According to DFT-PBE, HfO5W [Pm, No. 6] (+1.5% uniaxial strain parallel to [100]) has a longest Hf–neighbour distance in the first coordination sphere of 2.207 Å and a mean strain normal to the load axis of -0.418 %.

At the HSE06@PBE level, ZrO2 [P42/nmc] (+1.12% shear strain between [110] and [001]) shows a calculated lowest direct band-gap energy E_dir of 6.206 eV. Measurements on ZrO2 (tetragonal, P42/nmc) find a smallest direct gap of 5.87 eV (film, nanostructure, 5 nm layers in Al2O3 nanolaminate, Al2O3 absorption subtracted, optical transmission and reflection).

According to PET-MAD-S 1.6 (machine-learned potential), ordered ZnS0.1Se0.8Te0.1 [Cm, No. 8] (biaxially strained by -3% in the (001) plane) has a mean atomic volume of 22.1 A^3/atom.

At the DFT (LDA) level, β-InSe [P63/mmc] shows a calculated band-gap energy of 0.30 eV. Experiment gives it a band gap of 1.34 eV (as the energy of the lowest free exciton, at 17 K, by optical absorption, on a single crystal).

According to DFT-PBE, Co2Ir [I4/mmm, No. 139] (under 2.5 GPa pressure) has a mean density of states in a window of roughly ±0.4 eV centred on E_F of 1.309 states/eV per atom and a largest local magnetic moment (spin contribution) of 1.490 μB.

According to DFT-r2SCAN, TaNbN2 [P3m1] has an a-axis lattice constant of 3.157 Å, a unit-cell parameter c of 18.16 Å, a theoretical density of 9.595 g/cm3, an average nearest-neighbour interatomic distance of 1.972 Å, a shortest N nearest-neighbour distance of 1.955 Å and a longest N–neighbour distance in the first coordination sphere of 2.117 Å.

At the PET-OMat-S (machine-learned potential) level, ordered Ge0.5Si0.5O2 [C2221, No. 20] (+2% uniaxial strain parallel to [001]) shows a mean atomic volume of 15.6 A^3/atom.

According to DFT-r2SCAN, SnGe3S4 [C2/m] (-3% biaxial strain in the (001) plane) has an a-axis lattice constant of 12.49 Å, a lattice constant b of 3.768 Å, a unit-cell parameter c of 7.077 Å, a theoretical density of 4.735 g/cm3, an average nearest-neighbour interatomic distance of 2.577 Å and a shortest Ge nearest-neighbour distance of 2.488 Å.

At the MACE-MPA-0 (machine-learned potential) level, CrHfN3Zr [I4mm, No. 107] shows a stiffness matrix element C44 of 72.15 GPa, a VRH Poisson's ratio of 0.316, a longitudinal acoustic velocity (polycrystalline average) of 6.441 km s⁻¹, a v_t (polycrystal) of 3.342 km s⁻¹ and a Debye temperature (elastic) of 499.1 K.

At the DFT (LDA) level, Cd5ZnS3Se3 [P3m1] shows a mean atomic volume of 24.4 A^3/atom.

At the DFT-r2SCAN level, hcp elemental magnesium [P63/mmc, No. 194] (remark: without LO-TO splitting) shows an ω_max(Γ) of 266 cm^-1. Experimentally, it has a highest zone-centre phonon of 7.23 THz (hcp, 290 K, Γ3+ mode, from force-constant fit to measured phonon data).

At the DFT-PBEsol level, O6SnSrTi2 [Fm-3m, No. 225] (remark: doubtful) shows a direction-averaged hole mass m_h (harmonic mean) of 0.681 m_e.